* PbB₂Se₄ in I422, tetragonal: DFT-PBEsol stiffness matrix element C33 132.8 GPa, stiffness matrix element C44 23.33 GPa, Poisson's ratio ν_H in the Hill approximation 0.273, speed of sound (longitudinal, polycrystalline) 3.612 km/s, polycrystalline transverse sound velocity 2.018 km/s, Debye temperature from elastic constants 240.7 K
* Rb₂MgCl₂Br₂ in I4/mmm, tetragonal: DFT (LDA) (remark: without LO-TO splitting) top zone-centre optical mode 316 cm-1
* CsCl-type TiAu, under 5 GPa: r2SCAN+SOC DOS within ~0.2 eV of E_F 0.787 states/eV per atom, maximum atom-resolved spin moment 0.799 μB, magnitude of the largest atomic orbital magnetic moment 0.028 μB; vs expt.: TiAu (orthorhombic Pmma) at ambient pressure: ordered moment = 0.15 μB (for Ti, neutron diffraction)
* Cr4Ga in I4/m: OFR2 formation energy per atom 0.01 eV per atom
* hexagonal lithium antimonide, +2.4% biaxial strain parallel to (0001): rSCAN atomic volume 20.8 A^3/atom; vs expt.: unstrained Li3Sb (P63/mmc): volume = 19.88 Å³/atom (diffraction)
* Mn₃FeB₃C in Pm, monoclinic, +2.4% biaxial strain parallel to (001): HISS theoretical bandgap 0.00 eV
* cadmium sulphide in R3m, rhombohedral, +3% axial strain in the [11̄00] direction: DFT (LDA) effective mass of electrons 0.12 m₀; vs expt.: unstrained CdS (P63mc): electron mass = 0.2 m_e (300 K)
* C₁₄H₈N₂ in P2₁, monoclinic: PET-MAD-S 1.6+D3(BJ) (machine-learned potential) (remark: without LO-TO splitting) top zone-centre optical mode 3230 cm-1
* PtCoNi6 in Pmm2: MACE-MPA-0 (machine-learned potential) bulk modulus 213 GPa
* TaMo₄Ni in P3m1, trigonal: vdW-DF2 theoretical bandgap 0.00 eV
* EuAgTeF in P4/nmm: DFT-r2SCAN net magnetization 1.75 Bohr magnetons per atom
* CaAgSn₂ in P4/nmm, tetragonal, at the lattice parameters of CaAgBi₂: DFT-r2SCAN DOS within ~0.2 eV of E_F 0.534 states/eV per atom
* Ti₆MnCo in I4/mmm, tetragonal, under 4.5 GPa: DFT-PBEsol atomic volume 14.1 A^3/atom
* ScRh₄Ga₃ in R3̄m, rhombohedral: r2SCAN+SOC atomic volume 14.1 A^3/atom
* ZnInAsTe in R3m, rhombohedral: DFT-PBEsol (remark: doubtful: the gap is so narrow that the bands may be inverted) direction-averaged hole mass m_h (harmonic mean) 0.279 m₀
* Ti₃MoCo₃Al in P6̄m2, hexagonal: DFT-PBEsol atomic volume 13.4 A^3/atom
* zirconium molybdate in C2/m, monoclinic: rev-vdW-DF2 formation energy per atom -2.53 eV per atom
* YMn₂Sn₂ in I4/mmm, tetragonal: DFT-r2SCAN (remark: not the ground state) net magnetization 1.57 Bohr magnetons per atom
* C₁₄H₄S₁₂ in P2₁, monoclinic, -2.4% axial strain in the [100] direction: GW (G0W0 from r2SCAN) theoretical bandgap 2.95 eV
* VHf₃S₄Te₄ in P3m1, trigonal: rVV10 atomic volume 26.2 A^3/atom
* Nb2W5 in R-3m, -1% biaxial strain in the (11-20) plane: DFT-PBEsol theoretical bandgap 0.00 eV
* HfTaSiGe in P2₁/m, monoclinic: DFT-PBEsol DOS within ~0.2 eV of E_F 0.433 states/eV per atom
* LaCoIr in Imma, orthorhombic, under 20 GPa: BLYP lowest Γ-point phonon frequency excluding acoustic modes (imaginary reported as negative) 65.10 cm-1
* BaSrMnZn₂As₂O₂ in I4mm, tetragonal, under biaxial strain of +1% in the (001) plane, other dimensions fixed: BEEF-vdW net magnetization 0.54 Bohr magnetons per atom